| crystal | symmetry | case | theory | remark | result | measured |
|---|---|---|---|---|---|---|
| orthorhombic ordered RuP0.5As0.5(010) surface | Pmc21, orthorhombic | 12.9 Å film | DFT (PBE) | - | surface energy σ 1.86 J/m² | - |
| AgBiAsCl | R3m | sheet, 2 layers | PBE+D3(BJ) | - | mean distance to the closest neighbouring atom 2.705 angstrom; geometric thickness (center to center of the outermost atoms) 12.08 angstrom; avg. interlayer spacing 7.427 angstrom | - |
| rhombohedral BiLiO3 | R-3c, rhombohedral | N-on-O substitution (N_O), 8.33% N | RPBE | - | total magnetization of the cell 1 μ_B; maximum local spin moment 1.006 μ_B | - |
| rhombohedral ordered Ge1.5Si1.5N4 | R-3m, rhombohedral | S-on-N substitution (S_N) (next to 2 Ge and 2 Si), 1 in 16 | DFT (PBEsol) | - | ΔE_sub 3.30 eV | - |
| Ti3NbCN3 | Cm | - | DFT (r2SCAN) | - | density of electronic states g(E) within roughly 0.2 eV on either side of the Fermi level 0.367 states/eV per atom | - |
| trigonal ordered Mg0.5Zn0.5Te(11-20) surface | P3m1, trigonal | 6.7 Å film | DFT (PBE) | - | surface energy σ 0.25 J/m² | - |
| orthorhombic ZrSi2(001) surface | Fddd, orthorhombic | 11.2 Å film | DFT (PBEsol) | - | surface energy σ 1.87 J/m² | - |
| WMoTa2S8 | - | freestanding sheet | SCAN | doubtful: it includes the strain energy of another functional's geometry | E_mix (reference: TaWS4 and TaMoS4 sheets of the same type) -0.874 meV per atom | - |
| trigonal Ga3AsSb2 | P3m1, trigonal | neutral Sb vacancy defect (v_Sb) (site 1 of 2), 24-atom cell, from the pure elements | LAK | doubtful: it includes the strain energy of another functional's geometry | defect formation energy 2.56 eV | - |
| tetragonal NiCoSi4(100) surface | P4/nmm, tetragonal | 7.6 Å film | PET-OMat-S (machine-learned potential) | - | surface energy σ 1.46 J/m² | - |
| monoclinic ordered Ti1.5Zr1.5N2 | Cm, monoclinic | - | DFT (PBEsol) | - | mean nearest-neighbour (NN) distance of titanium for a coordination number of 3 2.079 angstrom | - |
| trigonal Mg2SrCS | P3m1, trigonal | neutral S interstitial (S_i), 30-atom cell, from the pure elements | DFT (PBEsol) | - | defect formation energy -0.37 eV | - |
| orthorhombic PtTiSi | Pnma, orthorhombic | - | DFT (PBE) | - | formation energy -1.01 eV per atom | - |
| α-HfNCl | - | freestanding sheet, 2 layers | DFT (PBE) | - | EA 3.94 eV | - |
| trigonal CuLuS2 | P3m1, trigonal | - | PET-OMAD-S (machine-learned potential) | - | mean atomic volume 18.7 Å^3/atom | CuLuS2 (Pnma): volume 20.06 Å³/atom (diffraction) |
| LiGd3Ag4 | Im-3m | - | LAK | - | magnetization M 3.09 μB/atom | - |